{"formula": "cubic diamond (carbon)", "case": "+1.2% uniaxial strain parallel to [111]", "xc": "PET-OMat-S (machine-learned potential)", "mean atomic volume [Å³ per atom]": 6, "measured": "unstrained C (Fd-3m): volume 5.67 Å³/atom (303 K, diffraction)"}
{"formula": "Au₃Ag₂", "sg": "C2/m, no. 12", "xc": "EAM (force field)", "mean atomic volume [Å³ per atom]": 17}
{"formula": "Rb₂NaLiSe₂", "sg": "P4̄m2, no. 115", "xc": "GGA-PBEsol", "mean atomic volume [Å³ per atom]": 28}
{"formula": "AlGaSb2O8", "sg": "P2", "xc": "GGA-PBEsol", "mean atomic volume [Å³ per atom]": 10}
{"formula": "WMoRhCu", "sg": "Pmmm, no. 47", "xc": "HSE06", "mean atomic volume [Å³ per atom]": 14}
{"formula": "MgCu₂SiS₄", "sg": "I4̄2m, no. 121", "case": "biaxial ε∥ = +2.25%, (001) plane", "xc": "LDA", "mean atomic volume [Å³ per atom]": 18, "measured": "unstrained MgCu2SiS4 (Pmn21): volume 18.83 Å³/atom (293 K, diffraction)"}
{"formula": "α-stannous sulfide", "xc": "PET-OMat-S (machine-learned potential)", "mean atomic volume [Å³ per atom]": 26, "measured": "volume 24.19 Å³/atom (diffraction)"}
{"formula": "BaTiO₃ (barium metatitanate)", "sg": "R3̄, no. 148", "xc": "B1WC", "mean atomic volume [Å³ per atom]": 14, "measured": "BaTiO3 (R3m): volume 12.84 Å³/atom (diffraction)"}
{"formula": "In2CO", "sg": "I-42d", "xc": "HSE06", "mean atomic volume [Å³ per atom]": 16}
{"formula": "Pb4CdSTe4", "sg": "R-3m", "xc": "SG4", "mean atomic volume [Å³ per atom]": 30}
{"formula": "InAlSb₂", "sg": "P3m1, no. 156", "xc": "r²SCAN", "mean atomic volume [Å³ per atom]": 32}
{"formula": "CaCu₂Sn₂", "sg": "C2/m, no. 12", "xc": "r²SCAN", "mean atomic volume [Å³ per atom]": 21}
{"formula": "SrGeAs2O8", "sg": "C2/m", "xc": "GGA-PBEsol", "mean atomic volume [Å³ per atom]": 13}
{"formula": "GeSn₂Se₆", "sg": "C2/m, no. 12", "xc": "SCAN+rVV10", "mean atomic volume [Å³ per atom]": 26}
{"formula": "Zr₂NbIr₂", "sg": "Immm, no. 71", "xc": "r²SCAN", "mean atomic volume [Å³ per atom]": 19}
{"formula": "InAu₂Sb", "sg": "R3̄m, no. 166", "case": "+2.4% uniaxial strain parallel to [11̄00]", "xc": "optB86b-vdW", "mean atomic volume [Å³ per atom]": 23}
{"formula": "Cd₂ZnSeTe₂", "sg": "C222, no. 21", "xc": "GGA-PBEsol", "mean atomic volume [Å³ per atom]": 27}
{"formula": "BeHgMnTe₃", "sg": "Imm2, no. 44", "xc": "revPBE0", "remark": "not the ground state", "mean atomic volume [Å³ per atom]": 30}
{"formula": "BaYTe₂", "sg": "P4/mmm, no. 123", "xc": "r²SCAN", "mean atomic volume [Å³ per atom]": 36}
{"formula": "Cu₂InGaS₄", "sg": "I4̄, no. 82", "case": "+1.5% uniaxial strain parallel to [110]", "xc": "LDA", "mean atomic volume [Å³ per atom]": 19}
{"formula": "monoclinic sodium azide", "xc": "PET-OMAD-S+D3(BJ) (machine-learned potential)", "mean atomic volume [Å³ per atom]": 14}
{"formula": "In₃BN₂P₂", "sg": "P3m1, no. 156", "xc": "vdW-DF-cx", "mean atomic volume [Å³ per atom]": 17}
{"formula": "TiAs", "sg": "P4/nmm", "xc": "PET-MAD-S 1.6 (machine-learned potential)", "remark": "doubtful", "mean atomic volume [Å³ per atom]": 17}
{"formula": "InGeSb", "sg": "P3m1", "xc": "r²SCAN", "mean atomic volume [Å³ per atom]": 26}